Computed values

[DFT-PBEsol] LaNiGe2Si (I4mm, no. 107): resistivity at 300 K = 12.4 μΩ cm
[PBEsol+SOC] SbRh3 (Pm-3m, no. 221), -1.2% biaxial strain in the (001) plane: density of states within about 0.2 eV of the Fermi level = 0.604 states/eV per atom, mean Fermi velocity = 3.163 10⁵ m/s, energy relative to the unstrained cell = 4.568 meV/atom, mean in-plane stress, positive in tension = -4.063 GPa
[DFT (LDA)] Be2Zn (Fd-3m, no. 227) (remark: without LO-TO splitting): highest zone-center phonon frequency = 799 cm⁻¹
[DFT-PBEsol] YCu3P (P4mm, no. 99): density of states within about 0.2 eV of the Fermi level = 0.378 states/eV per atom, shear modulus (Hill average) = 60.39 GPa, Young's modulus (Hill average) = 156.7 GPa, elastic constant C11 = 209.5 GPa, elastic constant C12 = 72.54 GPa, elastic constant C13 = 104.1 GPa
[PET-OMat-S (machine-learned potential)] Ga3Al2AsSb4 (Imm2, no. 44) (remark: without LO-TO splitting): highest zone-center phonon frequency = 333 cm⁻¹
[DFT-PBEsol] LiLaTe2 (P-3m1, no. 164): hole mass (harmonic mean over directions) = 0.488 m_e, shear modulus (Hill average) = 19.19 GPa, Young's modulus (Hill average) = 47.56 GPa, elastic constant C11 = 61.03 GPa, elastic constant C12 = 21.69 GPa
[DFT-HSE06] In2O3 (Pbcn): calculated smallest direct gap = 2.527 eV [expt.: In2O3 (cubic bixbyite, Ia-3): band gap = 2.9 eV]
[DFT-r2SCAN] Mg4Cd2Te5Se (P1): volume = 33.0 Å³ per atom
[DFT-r2SCAN] TaHf3C4 (Pm-3m, no. 221): density = 13.14 g/cm³, mean distance to the nearest neighbour = 2.294 Å, lattice constant a = 4.589 Å, mean distance from the Hf site to its 6 nearest neighbours = 2.294 Å
[DFT (LDA)] ZrTi3C2 (Pm, no. 6): volume = 13.5 Å³ per atom
[DFT-r2SCAN] Hf3TiP4 (P3m1, no. 156): volume = 17.4 Å³ per atom
[PET-MAD-S 1.6 (machine-learned potential)] PtPbF6 (R-3, no. 148): lowest optical phonon at the zone centre (negative if imaginary) = 80.08 cm⁻¹
[r2SCAN+rVV10] Cs2PoBr5Cl (I4mm, no. 107) (remark: doubtful: it includes the strain energy of another functional's geometry): formation energy = -1.56 eV per atom
[DFT-HSE06] RuPd2NiGe2 (P-4m2, no. 115), +1.5% uniaxial strain along [001], other dimensions held: density of states within about 0.2 eV of the Fermi level = 0.471 states/eV per atom
[PBEsol+D3(BJ)] NaLaSeS (C2/m) (remark: doubtful): mean electron effective mass = 0.50 electron masses
[DFT (LDA)] CrMo2Os6Si3 (Immm, no. 71) (remark: doubtful: it includes the strain energy of another functional's geometry): formation energy = -0.03 eV per atom
[PET-OMat-S (machine-learned potential)] TaIr2Ni (P4/mmm, no. 123): bulk modulus = 268 GPa
[DFT-HSE06] Mo2Al (P-3m1, no. 164): bulk modulus = 225 GPa
[DFT-PBEsol] Ir2AuZn3 (P4/mmm, no. 123): bulk modulus = 198 GPa
[DFT-r2SCAN] hexagonal MoP: formation energy = -0.71 eV per atom
[vdW-DF-cx] NaCuC2 (P4/mmm, no. 123), -2% biaxial strain in the (110) plane: calculated smallest direct gap = 0.908 eV
[DFT-PBEsol] In5AlSb3As3 (P3m1, no. 156): volume = 30.4 Å³ per atom
[DFT-PBEsol] WRu2Li (Fm-3m, no. 225), on the lattice of WRu2Zn: density of states within about 0.2 eV of the Fermi level = 0.766 states/eV per atom, mean Fermi velocity = 3.964 10⁵ m/s, Drude plasma energy (mean over directions) = 4.949 eV, resistivity times mean free path, ρλ (mean over directions) = 8.543 10⁻¹⁶ Ω m²
[PET-MAD-S 1.6+D3(BJ) (machine-learned potential)] Be2Zn3Se4Te (Imm2, no. 44): bulk modulus = 65 GPa